We ran r2SCAN+rVV10 on BaMoF8 in P422 and found that its cell volume per atom is 13.6 A^3/atom.

We ran hybrid DFT (HSE06) on AgBeAuSiTe4 in I-4 and found that its cell volume per atom is 27.7 A^3/atom.

When LaIrTe (lanthanum iridium telluride) in F-43m, cubic is calculated with DFT (r2SCAN), the cell volume per atom is 25.8 A^3/atom.

We ran r2SCAN+rVV10 on MoVTe2Cl6O3F7 in Pm, monoclinic and found that its cell volume per atom is 18.1 A^3/atom.

We ran r2SCAN+U on Li3CrP2O8 in C2/m, monoclinic and found that its cell volume per atom is 9.5 A^3/atom.

We ran r2SCAN+U on PbVO3 (lead vanadium oxide) in Pnma, orthorhombic and found that its cell volume per atom is 16.1 A^3/atom. Experiment gives PbVO3 (P4mm) a volume of 13.45 Å³/atom (90 K, diffraction).

When TiTa4Fe6Sb5 (titanium tantalum iron antimonide) in I-4, tetragonal is calculated with DFT (r2SCAN), the cell volume per atom is 16.5 A^3/atom.

We ran DFT (r2SCAN) on TaWC (tantalum tungsten carbide) in P3m1, trigonal and found that its cell volume per atom is 13.1 A^3/atom.

We ran DFT (r2SCAN) on A15 AlNb3 in Pm-3n, cubic and found that its cell volume per atom is 17.4 A^3/atom.

When YRu3B2 (yttrium ruthenium boride) in P6/mmm, hexagonal is calculated with r2SCAN+rVV10, the cell volume per atom is 13.0 A^3/atom. In experiments on it, the volume is 13.13 Å³/atom (diffraction).

We ran r2SCAN+rVV10 on KRaHgAs (potassium radium mercury arsenide) in F-43m, cubic and found that its cell volume per atom is 33.0 A^3/atom.

When ZnGeN2 in Pmc2_1, orthorhombic is calculated with DFT (r2SCAN), the cell volume per atom is 11.3 A^3/atom. Measurements on ZnGeN2 (Pna21) find a volume of 11.40 Å³/atom (diffraction).